Simulation summary

formula	space group	theory	remark	result	measured
Ruddlesden-Popper Sr2TiO4	I4/mmm, #139	PBE0	-	computed least direct gap 4.50 eV	-
Ba	Im-3m, #229	PBE+D3	-	bulk modulus 9 GPa	bulk modulus 10.3 GPa (bcc, 298 K, annealed)
tetragonal scheelite BiVO4	I41/a	DFT (r2SCAN)	-	formation energy -2.09 eV per atom	-
KBO2	R-3c, #167	r²SCANh	-	lattice constant a 12.733 Å; lattice constant c 7.239 Å	a = 12.77, c = 7.35 Å
C15 YFe2	-	LAK	-	lattice constant a 7.607 Å	a = 7.363 Å (MgCu2 type (C15))
In2BP3O12	P63/m	DFT (PBEsol)	-	formation energy -2.18 eV per atom	-
PdSn2	I41/acd	DFT (r2SCAN)	-	formation energy -0.33 eV per atom	formation enthalpy -0.518 eV per atom (at 300 K, by direct drop calorimetry)
wolframite-type MgWO4	P2/c	revPBE	-	static dielectric constant 15.4	static permittivity 18 (298 K, eps22 component, 5-500 kHz)
AlB2-type HfB2	P6/mmm, #191	DFT (PBE)	-	elastic constant C33 443 GPa; elastic constant C44 258 GPa; elastic constant C66 264 GPa	-
zircon TbVO4	-	revPBE+D3	-	bulk modulus 132 GPa	bulk modulus 122 GPa (zircon, powder, 300 K, high-pressure synchrotron XRD)
Zn3P2S8	P-4n2	SCAN	-	volume 21.2 Å³ per atom	volume 21.31 Å³/atom (diffraction)
barite (BaSO4)	-	DFT (PBE)	of the electrons alone, at long wavelengths	refractive index 1.68; birefringence 0.0147	refractive index 1.64 (rhombic, anisotropic), size of the birefringence 0.012 (baryte, single crystal, at 589 nm)